Calculated properties

With WC, we obtain for anti-rutile Ti2N a density of states N(E) averaged over approximately EF ± 0.2 eV of 0.498 states/eV per atom.

With GGA-PBEsol, we obtain for rock-salt HgTe an E_form of -0.1 eV/atom. As measured, HgTe (F-43m) has a formation enthalpy of -0.165 eV/atom (298 K).

With PET-OMat-S (machine-learned potential), we obtain for monoclinic Mn2PBr [#8] (-1% uniaxial strain along [100]) (remark: doubtful: it relaxed to a cell whose proportions differ from the given one's by over 8%) an average volume per atom of 18 A^3/atom.

With GGA-PBEsol, we obtain for orthorhombic Mn2Cu2GeSb [#25] (+2% biaxial strain in the (100) plane) a unit-cell edge length a of 3.657 Å, a b lattice parameter of 3.911 Å, a c-axis lattice parameter of 6.274 Å, a crystal density of 7.982 g cm⁻³, an average nearest-neighbor distance of 2.537 Å and a shortest Cu nearest-neighbour distance of 2.513 Å.

Calculations on cubic CrH2 [#225] with GGA-PBEsol (remark: not the ground state) yield a magnetic moment per atom of 0.3 μ_B/atom.

With GGA-PBE, we obtain for cubic ZrO2 [#225] (on the lattice of CeO2) (remark: without LO-TO splitting) a top zone-centre optical mode of 398 cm-1. When unstrained ZrO2 (monoclinic, P21/c) is measured, the highest zone-centre phonon is 753 cm⁻¹ (powder, Raman spectroscopy).

With PBEsol+D3(BJ), we obtain for a two-dimensional structure of ordered Cd0.5Zn0.5F2 (remark: doubtful) a hole effective mass mh* harmonically averaged over directions of 2.190 m_e.

Calculations on rhombohedral Cu2Bi2SbNCl2 [#160] (at 1.5 GPa) with rVV10 yield a density of states N(E) averaged over approximately EF ± 0.2 eV of 0.503 states/eV per atom.

Calculations on trigonal YMn2Sb2 [#164] with GGA-PBEsol yield an E_form of -0.2 eV/atom.

With rev-vdW-DF2, we obtain for trigonal TaW3S6Te2 [#156] (remark: doubtful: it includes the strain energy of another functional's geometry) an E_form of -0.8 eV/atom.

With GGA-PBEsol, we obtain for tetragonal FeCoNi [#107] an average volume per atom of 11 A^3/atom.

Calculations on rhombohedral LiHTaNbO6 [#146] with GGA-PBEsol yield a hole effective mass mh* harmonically averaged over directions of 1.649 m_e.

With GGA-PBEsol, we obtain for a two-dimensional structure of MoSeTe (+1.2% biaxial strain in its plane) a computed smallest valence-to-conduction band gap at the same k-point of 1.290 eV.

Calculations on cubic PbNbO3 [#221] (-1.2% biaxial strain in the (001) plane) with GGA-PBEsol yield an average volume per atom of 13 A^3/atom.

With LDA, we obtain for B2 CdAu [#221] an average volume per atom of 18 A^3/atom. As measured, it has a volume of 18.30 Å³/atom (diffraction).

Calculations on orthorhombic RuCS [#31] (-3.6% biaxial strain in the (100) plane, other dimensions held) with GGA-PBE yield a density of states N(E) averaged over approximately EF ± 0.2 eV of 0.255 states/eV per atom, a strain energy of 63.61 meV per atom and an average in-plane stress (σxx + σyy)/2 (tensile > 0) of -25.90 GPa.